Computed values

When IrCuF6 (R-3, No. 148) is calculated with r2SCAN+rVV10, the volume is 11.7 A^3/atom. We ran r2SCAN+rVV10 on WIn12Zn11Ag12Se36 (Cm, No. 8) and found that its volume is 25.9 A^3/atom. We ran PBEsol on TaZr36Ge17N18 (P-6m2, No. 187) and found that its volume is 15.5 A^3/atom. We ran HSEsol on Cs7KPd4I24 (I-42m) and found that its volume is 39.8 A^3/atom. When Zr4Rh2N (Fd-3m) is calculated with r2SCAN, the volume is 17.0 A^3/atom. When In2Pd3Ce (Pnma, No. 62) is calculated with r2SCAN, the volume is 19.8 A^3/atom. Experimentally, In2Pd3Ce (Pnma) has a volume of 19.53 Å³/atom (diffraction). When V4SiC2 (P6_3/mmc, No. 194) is calculated with r2SCAN, the volume is 11.0 A^3/atom. We ran r2SCAN+rVV10 on Zr2GeTe (P6_3/mmc, No. 194) and found that its volume is 22.4 A^3/atom. We ran r2SCAN+U+rVV10 on NiWO4 (P21/c) and found that its volume is 10.8 A^3/atom. In experiments on NiWO4 (P2/c), the volume is 10.65 Å³/atom (diffraction). When Cd2RhPr (Cmcm, No. 63) is calculated with r2SCAN, the volume is 22.3 A^3/atom. We ran r2SCAN+rVV10 on Ba4LiSb3O12 (Im-3m, No. 229) and found that its volume is 13.9 A^3/atom. When Mn23CaF48 (P1, No. 1) is calculated with r2SCAN+U, the volume is 13.0 A^3/atom. We ran r2SCAN on cubic TiS2 (Fd-3m, No. 227) and found that its volume is 19.7 A^3/atom. Experimentally, TiS2 (C2/m) has a volume of 39.12 Å³/atom (diffraction). When Zn3Pt4Ca2 (Cmce, No. 64) is calculated with r2SCAN, the volume is 17.6 A^3/atom. When Sr2CaAg (Pnma) is calculated with r2SCAN, the volume is 40.2 A^3/atom. When SrPt3Zn2 (P6/mmm) is calculated with r2SCAN, the volume is 18.1 A^3/atom.